First-principles data

## RuCuAl₄ (I422)
r²SCAN results
average volume per atom: 15.2 Å³ per atom

## molybdenum mononitride (P6₃/mmc)
MACE-MPA-0 (machine-learned potential) results
average volume per atom: 9.9 Å³ per atom
measured: MoN (P63mc): volume 10.01 Å³/atom (diffraction)

## MgCdSSe (P3m1)
PBE results
average volume per atom: 26.4 Å³ per atom

## Hf4ZrSe10 (C2/m)
r²SCAN+D3(BJ) results
average volume per atom: 25.2 Å³ per atom